According to LDA, trigonal WMoSSe3 (P3m1) has a harmonic average of the effective mass of holes over crystal directions of 0.811 m₀.
At the PET-OMat-S (machine-learned potential) level, Zr3Co3Ge2Si (P-62m) shows a second-order elastic constant C44 of 110.9 GPa, a ν_VRH of 0.291, a polycrystalline longitudinal elastic wave velocity v_l of 5.858 km/s, a transverse sound velocity v_t of the polycrystalline aggregate of 3.179 km/s and a Debye temperature from elastic constants of 425.4 K.
According to PBEsol, PtAu (P4/mmm) has a lowest optical phonon frequency at Γ (imaginary shown as negative) of 106.0 cm⁻¹.
At the HSEsol level, monoclinic SiGe5Sb8 (Pm) shows a calculated VBM–CBM gap of 0.00 eV.
According to RPBE+U, HfSnO4 (R-3m) has a calculated direct gap E_g,dir of 2.674 eV.
According to PBEsol, InGaNSb (Pm) has a density of states within about 0.2 eV of the Fermi energy of 0.209 states/eV per atom.
At the PBE+D3(BJ) level, trigonal Al4TeSe2S (P3m1) shows a CBM effective mass of 0.56 m₀.
At the r2SCAN level, YBCO (YBa2Cu3O7) (+1% biaxial strain in the (001) plane) shows a largest O–ligand distance in the first coordination shell of 1.974 Å and a strain component in the direction normal to (001) of -0.804 %.
According to PBEsol, rhombohedral Ca2NI (R-3m) (-2% strain applied along the [11-20] axis) has a total energy per atom referenced to zero strain of 3.052 meV per atom and a tension-positive uniaxial stress of -2.238 GPa.
According to PBEsol, ZrNbCN (P4/mmm) (-0.5% uniaxial strain along [001]) has a density of states within about 0.2 eV of the Fermi energy of 0.356 states/eV per atom, an average band velocity magnitude at E_F of 7.912 10⁵ m/s, a total energy per atom referenced to zero strain of 0.676 meV per atom and a tension-positive uniaxial stress of -3.441 GPa.
At the PBE+D3(BJ) level, MgPb (P4/mmm) (+2.4% biaxial strain in the (001) plane) shows a density of states within about 0.2 eV of the Fermi energy of 0.445 states/eV per atom, an average band velocity magnitude at E_F of 12.45 10⁵ m/s and a direction-averaged in-plane stress σ_ip (positive for tension) of -0.188 GPa.
At the PBE level, hexagonal LaFe3Si2 (P6/mmm) (+2.4% (0001) biaxial strain) shows an average volume per atom of 15.4 Å3/atom.
According to PBE, Nb4O5S5 (P-1) has an average volume per atom of 23.7 Å3/atom.
At the rev-vdW-DF2 level, trigonal Pb3Si5 (P3m1) (sheared by +3% between the [11-20] and [1-100] axes) shows an average nearest-neighbor distance ⟨d_NN⟩ of 2.489 Å, a distance from silicon to the closest atom in its first coordination shell of 2.319 Å and a largest Si–ligand distance in the first coordination shell of 2.354 Å.
According to PBEsol, an isolated sheet of TiSnS4 has an average in-plane Young's modulus Y_2D of 63.77 N/m.
According to PBE+U, monoclinic KVSn3O8 (Cm) has an a of 14.79 Å, a length of lattice vector b of 3.222 Å, a unit-cell parameter c of 10.49 Å and an angle β between the conventional lattice vectors a and c of 133.8 degrees.
According to PW91, an isolated sheet of GeBiSbSe4 has a calculated direct gap E_g,dir of 1.027 eV.
At the vdW-DF-cx level, monoclinic In3GaP4 (Cm) (remark: doubtful: it includes the strain energy of another functional's geometry) shows a formation enthalpy of -0.22 eV/atom.
At the MACE-MPA-0 (machine-learned potential) level, hexagonal niobium disilicide (NbSi2) (P6_222) (fixed MoSi2 cell) shows a polycrystalline shear modulus in the Voigt-Reuss-Hill approximation of 170.8 GPa, a modulus of elasticity (Hill average) of 435.4 GPa, a second-order elastic constant C11 of 525.6 GPa, a second-order elastic constant C12 of 168.5 GPa, a second-order elastic constant C13 of 219.9 GPa and a second-order elastic constant C33 of 663.4 GPa. In the lab, unstrained NbSi2 (P6222) shows a shear modulus of 153.2 GPa (single crystal, resonant ultrasound spectroscopy) and a Young's modulus of 362.8 GPa (single crystal, resonant ultrasound spectroscopy). In the lab, unstrained NbSi2 (P6422) shows a C11 of 380.2 GPa (single crystal, resonant ultrasound spectroscopy), a C12 of 75.9 GPa (single crystal, resonant ultrasound spectroscopy), a C13 of 88.3 GPa (single crystal, resonant ultrasound spectroscopy) and a C33 of 468 GPa (single crystal, resonant ultrasound spectroscopy).
At the PBE level, hexagonal CaLi5 (P6/mmm) shows a density of states within about 0.2 eV of the Fermi energy of 0.601 states/eV per atom.
According to GLLB-SC, monoclinic zirconia (P2_1/c) (+1.6% (010) biaxial strain) has a calculated direct gap E_g,dir of 6.799 eV. Experimentally, unstrained ZrO2 (monoclinic, P21/c) has a smallest direct gap of 5.3 eV (electron energy loss spectroscopy).
According to PBEsol, ZnGeNAs (P3m1) (at 5 GPa) has a density of states within about 0.2 eV of the Fermi energy of 0.490 states/eV per atom.
According to rVV10, monoclinic WMo3O12 (Pm) (+2.4% (001) biaxial strain) has an a of 4.000 Å, a length of lattice vector b of 3.820 Å, a unit-cell parameter c of 13.68 Å, a density of 5.273 g/cc, an average nearest-neighbor distance ⟨d_NN⟩ of 1.790 Å and a distance from tungsten to the closest atom in its first coordination shell of 1.713 Å.
According to vdW-DF-cx, rhombohedral ZnTlGaO4 (R3m) (-2% strain applied along the [11-20] axis) has a CBM effective mass of 0.11 m₀.
At the LDA level, an isolated sheet of antimony trisulfide (Sb2S3) shows a harmonic average of the effective mass of holes over crystal directions of 2.112 m₀.
According to HSE03, orthorhombic bismuth niobate (BiNbO4) (Cmmm) (external pressure of 4 GPa) has a calculated direct gap E_g,dir of 2.066 eV. In experiments on BiNbO4 (P-1), the optical gap is 3.36 eV (at an unstated temperature, by diffuse reflectance, on a polycrystal).
According to LDA (VWN), orthorhombic CoAuSn8 (C222) has a calculated VBM–CBM gap of 0.00 eV.
At the PBEsol level, TiIrCo2 (P4/mmm) shows an average volume per atom of 12.1 Å3/atom.
At the LDA level, monoclinic AgInCl4 (C2/m) (+0.75% (100) biaxial strain) shows a lowest optical phonon frequency at Γ (imaginary shown as negative) of 35.36 cm⁻¹.
At the PET-MAD-S 1.6 (machine-learned potential) level, beta-tin (I4_1/amd) (-2% (001) biaxial strain) shows an average volume per atom of 26.9 Å3/atom. As measured, unstrained Sn (I41/amd) has a volume of 27.06 Å³/atom (298 K, diffraction).
At the PBE level, tetragonal LiAlSn2As4 (I-4) (external pressure of 3 GPa) shows an a of 5.808 Å, a unit-cell parameter c of 11.80 Å, a density of 4.765 g/cc and an average nearest-neighbor distance ⟨d_NN⟩ of 2.475 Å.
At the PBE level, GaAl4Sb5 (Cm) shows an average volume per atom of 30.2 Å3/atom.